DFT results

Formula; Space group; Method; Remark; Formation energy from the elements [eV/atom]; measured
α-BeCl2; Ibam; RPBE; it relaxed far from the starting structure; -1.4; formation enthalpy -490.8 kJ/mol (orthorhombic, 298 K)
antifluorite disodium telluride; -; rev-vdW-DF2; -; -0.9; formation enthalpy -84 kcal/mol (298 K)
beta-iron(II) sulphate; -; rev-vdW-DF2; -; -1.3; FeSO4 (phase not stated): formation enthalpy -928.4 kJ/mol (298 K)
Mn2O3 (manganic oxide); Pbca; r2SCAN; -; -2.1; formation enthalpy -958.1 kJ/mol (orthorhombic, 298 K)
karrooite (magnesium dititanate); Cmcm; PET-OMat (a learned potential that was trained on PBE), at its own relaxed structure and not DFT's; -; -3.0; formation enthalpy -2508 kJ/mol (powder, 298 K, quoted from thermochemical tables)
Eu3In2P4; Pnnm; rev-vdW-DF2; -; -0.9; -
CdCl2-type manganous chloride; -; r2SCAN; -; -1.6; formation enthalpy -488.8 kJ/mol (298 K)
GeIn2Li2Se6; Cc; r²SCAN+D4; -; -0.8; -